First-principles data

Within PET-MAD-S 1.6 (machine-learned potential), In2GaAl2P5 (space group R3m) is found to have a cell volume per atom of 22.5 A^3/atom. Within GGA-PBEsol, Ge3N4 (space group I-43d) (-2.4% uniaxial strain along [110]) is found to have a cell volume per atom of 11.2 A^3/atom. Within GGA-PBEsol, LiHfZr2 (space group Pmm2) (-0.75% uniaxial strain parallel to [001]) is found to have a cell volume per atom of 20.9 A^3/atom. rutile SnO2 ((110) in-plane biaxial strain of +0.75%) was studied in rigid-ion Morse (force field), where its cell volume per atom equals 12.1 A^3/atom. Experimentally, unstrained SnO2 (P42/mnm) has a volume of 11.92 Å³/atom (diffraction). Within MACE-MPA-0 (machine-learned potential), MgGeN2 (space group R3m) ((0001) in-plane biaxial strain of -0.75%) is found to have a cell volume per atom of 12.4 A^3/atom. Ta2WCN2 (space group Pm) was studied in GGA-PBEsol, where its cell volume per atom equals 11.2 A^3/atom. Within EAM (force field), Fe3Pt2Co3 (space group P-4m2) is found to have a cell volume per atom of 11.9 A^3/atom. Within SevenNet-l3i5 (machine-learned potential), HfZr3O8 (space group Pmmm) is found to have a cell volume per atom of 11.3 A^3/atom. Within SevenNet-0 (machine-learned potential), CdZn2In2O6 (space group R3m) is found to have a cell volume per atom of 14.0 A^3/atom. ceria (CeO2) (space group Fm-3m) was studied in PBE+D3(BJ), where its cell volume per atom equals 13.5 A^3/atom. In experiments on CeO2 (Fm-3m), the volume is 13.18 Å³/atom (298 K, diffraction). Within GFN1-xTB (tight binding), GeSi3C3Sn (space group P3m1) ((11-20) in-plane biaxial strain of +2.4%) is found to have a cell volume per atom of 14.5 A^3/atom. CaCuOTe (space group Pmmm) was studied in GGA-PBE, where its cell volume per atom equals 23.2 A^3/atom. LaPdGa2 (space group Cmmm) (under 9 GPa pressure) was studied in GGA-PBEsol, where its cell volume per atom equals 19.1 A^3/atom. Ag2MnSnS4 (space group I-42m) ((001) in-plane biaxial strain of -1%) was studied in MACE-MPA-0 (machine-learned potential), where its cell volume per atom equals 23.8 A^3/atom. Within DFT-LDA, SrCaSn2O6 (space group I-42m) is found to have a cell volume per atom of 12.5 A^3/atom. Within GGA-PBEsol, PbCaO2 (space group P-6m2) is found to have a cell volume per atom of 15.4 A^3/atom.